Calculated properties

- Ta3WSi8 (C2, no. 5): PBEsol volume 14.4 Å³/atom
- WVGeSi3 (Cm, no. 8): optB88-vdW volume 14.0 Å³/atom
- WRuO4 (Cmmm, no. 65): PET-MAD-S 1.6 (machine-learned potential) volume 10.9 Å³/atom
- ordered AsSbSe0.5Te2.5 (Pm, no. 6), biaxially strained by -0.5% in the (001) plane: PBE+D3(BJ) volume 28.3 Å³/atom
- ordered Ga0.5Al0.5BAs2 (Pmm2, no. 25): PBE volume 19.2 Å³/atom
- P2TeSe (R-3m): PBEsol volume 20.3 Å³/atom
- Hg2PI (R3m, no. 160), +2.4% uniaxial deformation along [11-20]: PBE+D3(BJ) volume 32.0 Å³/atom
- Mn3Ru3AsP2 (P-6): PET-OMat-S (machine-learned potential) volume 13.6 Å³/atom
- Ag2S (P21/m, no. 11): PBE+D3 (remark: doubtful: it relaxed to a cell whose proportions differ from the given one's by over 8%) volume 19.0 Å³/atom; vs experiment: Ag2S (P21/c): volume = 18.95 Å³/atom (diffraction)
- ordered BaZr0.5Ti0.5O3 (P4mm, no. 99), biaxially strained by +1.5% in the (110) plane: PET-OMAD-S (machine-learned potential) volume 13.9 Å³/atom
- WRuN2 (P63/mmc, no. 194): PET-MAD-S 1.6 (machine-learned potential) volume 10.0 Å³/atom
- ordered Mg0.5Zn0.5SnO3 (R3, no. 146), biaxially strained by +2% in the (0001) plane: PBE volume 12.1 Å³/atom
- Gd2Rh15Ga2C3 (R-3m, no. 166): PBE+U volume 15.0 Å³/atom
- HfNi2Si2 (I4/mmm, no. 139), biaxially strained by -1.2% in the (001) plane: PET-OMAD-S (machine-learned potential) volume 13.1 Å³/atom
- InBGe (P63/mmc, no. 194): PBEsol volume 18.0 Å³/atom
- Au7In3Sn2Bi3 (P3m1, no. 156), biaxially strained by -0.5% in the (0001) plane: PBE volume 25.2 Å³/atom
- cubic CsPbF3 (Pm-3m): PBE+D3 volume 23.2 Å³/atom; vs experiment: volume = 21.77 Å³/atom (diffraction)
- Ta3W2Ru5 (P4/mmm): PBEsol volume 15.1 Å³/atom
- TiMoC (I-4m2), +0.5% biaxial strain in the (001) plane: PBE volume 13.1 Å³/atom
- ZrGeSi2O8 (C2): PBEsol volume 17.2 Å³/atom
- ordered GaTe0.5Se0.5 (Fmmm, no. 69), biaxially strained by -0.5% in the (001) plane: PBE volume 26.4 Å³/atom
- Fe2HfSi2 (Pbcm, no. 57): PBE volume 13.1 Å³/atom
- FeNi2Pt (Pmmm, no. 47): EAM (force field) volume 11.5 Å³/atom
- PbHgTe2 (R3m), +2.4% biaxial strain in the (0001) plane: MACE-MPA-0+D3(BJ) (machine-learned potential) volume 37.3 Å³/atom
- Na2CdSnO4 (I-4m2, no. 119), at p = 3 GPa: PBEsol volume 12.0 Å³/atom
- MnFeC2O6 (R-3, no. 148), biaxially strained by +1.5% in the (0001) plane: PET-OMat-S (machine-learned potential) volume 10.6 Å³/atom
- InAlPSb (Pmm2), +2% biaxial strain in the (001) plane: PET-OMat-S (machine-learned potential) volume 28.5 Å³/atom
- CoNiIn (P3m1, no. 156), biaxially strained by +2% in the (0001) plane: PBEsol volume 13.6 Å³/atom
- Cu3Zn3P4 (P-43m): PBEsol volume 16.2 Å³/atom
- ordered ZnS0.4Se0.2Te0.4 (F222, no. 22): MACE-MPA-0 (machine-learned potential) volume 24.6 Å³/atom
- SrBaRhO4 (I4mm, no. 107), biaxially strained by -1.2% in the (001) plane: PBEsol volume 14.0 Å³/atom
- InGaAl2S6 (R3): MACE-MPA-0 (machine-learned potential) volume 19.1 Å³/atom